Computed values

vdW-DF-cx predicts that a sheet of SnPtSe4 (No. 12) (layer number N = 1) has a calculated energy band gap of 0.9 eV.
r²SCAN gives the (1 1 0) facet of B1 PbTe (film 13.9 angstroms in thickness) a calculated energy band gap of 1.1 eV. In experiments on bulk PbTe (cubic, Fm-3m), the band gap is 0.29 eV (300 K).
PBE0@PBE predicts that the (1 0 0) facet of NaAuO2 (No. 12) (film 8.9 angstroms in thickness) has a calculated energy band gap of 3.4 eV.
PBEsol+D3(BJ) gives a sheet of epsilon-InSe (3-layer stack) a calculated energy band gap of 0.7 eV. Measurements on InSe (P-6m2) find an optical gap of 1.9 eV (film, 2 layers, 300 K, photoluminescence).
LDA predicts that the (001) surface of LiZn (Fd-3m) (7.4 Å film) has a calculated energy band gap of 0.0 eV.
HSE06 gives the (0 0 1) facet of SrSi2 (No. 213) (film 6.5 angstroms in thickness) a calculated energy band gap of 0.0 eV. In experiments on bulk SrSi2 (SrSi2 type, P4332), the band gap is 0.04 eV (thermal gap from carrier density at 180-300 K, Hall carrier density).
PBEsol gives the (11-20) facet of 2H-AgAlO2 (film 7.2 angstroms in thickness) a calculated energy band gap of 1.5 eV. When bulk AgAlO2 (β, cristobalite type) is measured, the band gap is 2.95 eV.
r²SCAN+rVV10 predicts that the (1 1 0) facet of Heusler Ni2MnSn (film 4.2 angstroms in thickness) has a calculated energy band gap of 0.0 eV.
HSE06@PBE gives a sheet of MoSSe (Cm) (1 layer) a calculated energy band gap of 2.2 eV. Experiment gives MoSSe (P3m1) an optical gap of 1.68 eV (film, 1 layer, photoluminescence).
PBEsol gives rocksalt LiBr a calculated energy band gap of 5.0 eV. Experiment gives LiBr (Fm-3m) a band gap of 7.6 eV (rock salt, mostly low-temperature values).
GW (G0W0@PBE) predicts that Li7Au2N3 (R-3m) has a calculated energy band gap of 0.5 eV.
HSE06@PBE gives wurtzite SiC a calculated energy band gap of 3.2 eV. Experimentally, it has a band gap of 3.3 eV (2H).